DFT results

Within DFT (PBEsol), a (11-20)-oriented Y3Sb2Se surface in P-3m1 (8.5-Å-thick slab) is found to have a work function of 3.7 eV.
Within DFT (r2SCAN), In2AsBi in I-42d is found to have a lattice parameter a of 6.514 Å and a unit-cell edge length c of 12.54 Å.
HfTiInN in P-3m1 was studied in optB88-vdW, where its electronic DOS in a window of about ±0.2 eV centered on the Fermi energy equals 0.422 states/eV per atom.
A v_S^{0} center in Cd2Zn3STe4 in Cm (40-atom cell, μi = μi(pure element)) was studied in r2SCAN+D4, where its defect formation enthalpy ΔHf equals 2.7 eV.
A vanadium-for-Hf substitution in HfTiNi2Ge4 in P4mm (1-in-4 replacement) was studied in hybrid DFT (HSE06), where its substitution energy E_sub equals 1.6 eV.
Within HSE06+D3(BJ), a sheet of TiMo2S6 in Cm (thickness of 2 layers) is found to have a calculated minimum direct band gap of 0.490 eV.
Within BEEF-vdW, Pb6S2SeTe3 in C2/m is found to have a calculated widest band gap in the vicinity of the Fermi level of 0.703 eV and a calculated gap between the highest occupied and lowest unoccupied levels of 0.703 eV.
a (110)-oriented AgZnGa surface in I4mm (12.2-Å-thick slab) was studied in DFT (r2SCAN), where its γ_surf equals 0.5 J/m^2.
Within hybrid DFT (HSE06), Cl substituting for O (site 1 of 4) in Ba2Nb5O9 in P4/mmm (1 in 18) is found to have an electronic DOS in a window of about ±0.4 eV centered on the Fermi energy of 0.130 states/eV per atom.
Within hybrid DFT (HSE06), the (001) surface of Sr2Sn in Pnma (15.0 Å film) is found to have a calculated energy band gap of 0.4 eV.
GaS in C2/m was studied in r2SCAN+D3(BJ), where its average spacing between adjacent layers equals 6.779 Å.
Within DFT (r2SCAN), LuAlH4F2 in I4/mmm is found to have a V/N of 14 Å³ per atom.
A neutral C interstitial in CaY2Rh9 in C2/m (36-atom cell) was studied in r2SCAN+D3(BJ)-ATM, where its electronic DOS in a window of about ±0.4 eV centered on the Fermi energy equals 0.861 states/eV per atom.
A sheet of Hf3V2S10 in C2/m (layer count 1) was studied in rVV10, where its E_form equals -1.3 eV per atom.
The (100) surface of Mg2Ga2Al3 in C2/m (9.4 Å film) was studied in hybrid DFT (HSE06), where its calculated energy band gap equals 0.0 eV.
rock-salt BaTe in Fm-3m was studied in DFT (r2SCAN), where its V/N equals 44 Å³ per atom. In experiments on it, the volume is 42.62 Å³/atom (diffraction).
Within DFT (r2SCAN), the (110) surface of MgPd5Ag4 in P4/mmm (4.5 Å film) is found to have an electronic DOS in a window of about ±0.2 eV centered on the Fermi energy of 0.446 states/eV per atom.
Within TM, a sheet of CrSeI in P21/m (1 layer) is found to have an IP of 5.3 eV.
a (110)-oriented Ra2LaOsO6 surface in Fm-3m (12.2-Å-thick slab) was studied in DFT (r2SCAN) (remark: not the ground state), where its electron affinity (EA) equals 2.9 eV.
Within DFT (PBEsol), Y2Pd4GaGe3 in C222 is found to have an electronic DOS in a window of about ±0.4 eV centered on the Fermi energy of 0.504 states/eV per atom.
Ag substituting for Ir in Y2IrRh in Fm-3m (1 in 8) was studied in hybrid DFT (HSE06), where its electronic DOS in a window of about ±0.4 eV centered on the Fermi energy equals 0.361 states/eV per atom.
Within rVV10, CrGe2F6 in P-1 is found to have a min. optical phonon freq. at Γ (imag. as negative) of 54.16 1/cm.
Fe2CoNi3 in P-3m1 was studied in r2SCAN+SOC, where its total magnetic moment per atom equals 1.6 μB per atom.
An Au_Ni^{0} center in RhNiAuIn in F-43m (simulation box of 32 atoms) was studied in DFT (r2SCAN), where its average nearest-neighbor outward relaxation at the defect site equals 0.073 Å and its largest displacement of a host atom equals 0.076 Å.